{"compound": "BaTe3", "space_group": "P-421m", "method": "HSEsol", "calculated band gap [eV]": 1.4}
{"compound": "ordered CaSe0.25S0.75", "space_group": "Pm-3m", "method": "Boltzmann equation in r²SCAN", "share of the lattice thermal conductivity that is tunnelling between modes at 300 K by the Boltzmann equation in r2SCAN [%]": 1.99, "ratio of the best direction's lattice thermal conductivity to the worst's at 300 K by the Boltzmann equation in r2SCAN": 1.00, "lattice thermal conductivity in its worst direction at 300 K by the Boltzmann equation in r2SCAN [W/(m K)]": 14.45, "mean width of the phonons, as a share of their frequency, at 300 K by the Boltzmann equation in r2SCAN [%]": 0.89, "mean lattice thermal conductivity at 300 K by the Boltzmann equation in r2SCAN [W/(m K)]": 14.45, "mean lattice thermal conductivity in r2SCAN at 300 K in grains of 20 nm [W/(m K)]": 4.75}
{"compound": "chalcopyrite MgSnAs2", "system": "temperature: 300, grain: 2", "method": "Boltzmann equation in r²SCAN+rVV10", "mean lattice thermal conductivity at 300 K by the Boltzmann equation in r2SCAN [W/(m K)]": 12.99, "lattice thermal conductivity in its worst direction at 300 K by the Boltzmann equation in r2SCAN [W/(m K)]": 12.78, "ratio of the best direction's lattice thermal conductivity to the worst's at 300 K by the Boltzmann equation in r2SCAN": 1.05, "mean width of the phonons, as a share of their frequency, at 300 K by the Boltzmann equation in r2SCAN [%]": 0.77, "share of the lattice thermal conductivity that is tunnelling between modes at 300 K by the Boltzmann equation in r2SCAN [%]": 0.94, "mean lattice thermal conductivity in grains of 2 nm at 300 K by the Boltzmann equation in r2SCAN [W/(m K)]": 0.626}
{"compound": "Ca-Mg-Zn compound Ca12MgZn5", "space_group": "Immm", "method": "r2SCAN", "density [g/cm³]": 2.40, "energy above competing phases [meV/atom]": 14, "cohesive energy [eV/atom]": 2.04, "states at Fermi level [per eV per atom]": 0.98}
{"compound": "Li5Fe5Cr2O12 (lithium iron chromium oxide)", "space_group": "C2", "method": "r²SCAN+U", "net magnetic moment [μB/atom]": 0.0}
{"compound": "CaCu2SiSeS3", "space_group": "Cm", "method": "r2SCAN", "density [g/cm³]": 3.78, "energy above competing phases [meV/atom]": 48, "cohesive energy [eV/atom]": 4.19}
{"compound": "Ag2HgSiS4", "space_group": "Pna2_1", "method": "r2SCAN", "net magnetic moment [μB/atom]": 0.0}
{"compound": "Ti2CN", "space_group": "Imma", "system": "wavelength: 633, thickness: 10", "method": "PBEsol", "yellowness b*": -8, "chroma C*": 8, "share of sunlight that a flat surface absorbs [%]": 47, "transmittance of daylight through a film 10 nm thick [%]": 46, "width of the hyperbolic range of photon energy [eV]": 0.00, "contrast of the reflectance between polarisations at 633 nm [points]": 2}
{"compound": "Li-Ba-Zn compound LiBa2Zn", "space_group": "R3m", "method": "rev-vdW-DF2", "density [g/cm³]": 3.62, "energy above competing phases [meV/atom]": 52, "states at Fermi level [per eV per atom]": 0.93}
{"compound": "AlTaO4", "space_group": "C2/m", "method": "HSE06", "calculated least direct gap [eV]": 6.11}
{"compound": "La2Sn2O7 (lanthanum tin oxide)", "space_group": "Fd-3m", "method": "r2SCAN", "calculated least direct gap [eV]": 3.52, "measured": "band gap 4.5 eV (pyrochlore)"}
{"compound": "V12CrSi3 (vanadium chromium silicide)", "space_group": "Pmmm", "system": "(102) surface plane", "method": "r2SCAN", "work function [eV]": 4.0}
{"compound": "LiGaSe2 (lithium gallium selenide)", "space_group": "I-42d", "method": "strained cells' levels (r²SCAN, without spin-orbit coupling)", "holes' deformation potential [eV]": 1.0}
{"compound": "ilmenite NaBiO3", "space_group": "R-3", "method": "HSE06", "highest vibration at Γ, without the longitudinal shift, in HSE06 [cm⁻¹]": 597, "scattering efficiency of the strongest Raman line above 50 cm⁻¹ in HSE06 [10⁻⁹ per cm and steradian]": 665.2, "scattering efficiency of all the Raman lines above 50 cm⁻¹, longitudinal ones aside, in HSE06 [10⁻⁹ per cm and steradian]": 957.8, "share of the strongest Raman line in the spectrum's area, in HSE06 [%]": 69, "frequency of the strongest Raman line in HSE06 [cm⁻¹]": 587}
{"compound": "D019 YAl3", "method": "PBEsol", "phonon-limited resistivity at 300 K [μΩ cm]": 18}
{"compound": "Sb8Se3", "space_group": "R-3m", "method": "rVV10", "net magnetic moment [μB/atom]": 0.0}
{"compound": "BiSbS3", "space_group": "Pnma", "method": "a photodiode's simulation (drift-diffusion, with HSE06's gap and carriers and r²SCAN's spectrum)", "bandwidth-efficiency product [GHz]": 0.00, "quantum efficiency at 980 nm [%]": 0.00}
{"compound": "MgMo2O7", "space_group": "P2/c", "method": "r²SCAN+U", "bulk modulus [GPa]": 41}
{"compound": "Ni-Ga-Sn compound Ni12Ga3Sn", "space_group": "P4/mmm", "method": "r2SCAN", "shear modulus [GPa]": 90, "Young's modulus [GPa]": 236}
{"compound": "CuAu-type In0.5Ga0.5As", "method": "Boltzmann equation in r²SCAN", "share of the lattice thermal conductivity that is tunnelling between modes at 300 K by the Boltzmann equation in r2SCAN [%]": 0.24, "ratio of the best direction's lattice thermal conductivity to the worst's at 300 K by the Boltzmann equation in r2SCAN": 1.15, "lattice thermal conductivity in its worst direction at 300 K by the Boltzmann equation in r2SCAN [W/(m K)]": 19.32, "mean width of the phonons, as a share of their frequency, at 300 K by the Boltzmann equation in r2SCAN [%]": 0.80, "mean lattice thermal conductivity in r2SCAN at 300 K [W/(m K)]": 21.2, "measured": "In0.5Ga0.5As (alloy, F-43m): thermal conductivity 0.05 W/(cm K), or 5 W/(m K) (polycrystal, lattice part, minimum of the alloy series)"}
{"compound": "In2Ge2O7", "space_group": "Fd-3m", "method": "r2SCAN", "volume [Å³/atom]": 10, "measured": "In2Ge2O7 (C2/m): volume 12.54 Å³/atom (diffraction)"}
{"compound": "InTi4N3 (indium titanium nitride)", "space_group": "P6_3/mmc", "method": "r2SCAN", "product of λ and the phonons' mean square energy in r2SCAN, with any correction for spin-orbit coupling [meV²]": 325, "logarithmic mean energy of the phonons that couple in r2SCAN, with any correction for spin-orbit coupling [meV]": 32.5}
{"compound": "HfRhGe", "space_group": "P-62m", "method": "r2SCAN", "density [g/cm³]": 12.05, "energy above competing phases [meV/atom]": 9, "cohesive energy [eV/atom]": 6.18, "states at Fermi level [per eV per atom]": 0.57}
{"compound": "Sc5AsSe5", "space_group": "C2/m", "method": "r²SCAN, for the best-conducting or the mean polarisation", "energy of the lowest plasmon for the best-conducting or the mean polarisation [eV]": 1.31}